DFT results

Q: What does HSE06+D3(BJ) give for NbS2 (space group R-3m) (-1.2% biaxial strain in the (0001) plane)?
A: The computed band gap is 0.00 eV.
Experiment gives unstrained NbS2 (P63/mmc) a band gap of 0 eV (a metal, no gap).

Task: estimate the MGGAC result for Au2AlInS4 (space group P2221).
Answer: computed band gap 1.34 eV

Q: What does PBEsol+DMFT give for Ru2Ir4CoCu (space group C222)?
A: The computed band gap is 0.00 eV.

Task: estimate the PBE0 result for MgAg2SnTe3Se (space group Cm) (Cm order with 50% unlike pairs).
Answer: computed band gap 1.44 eV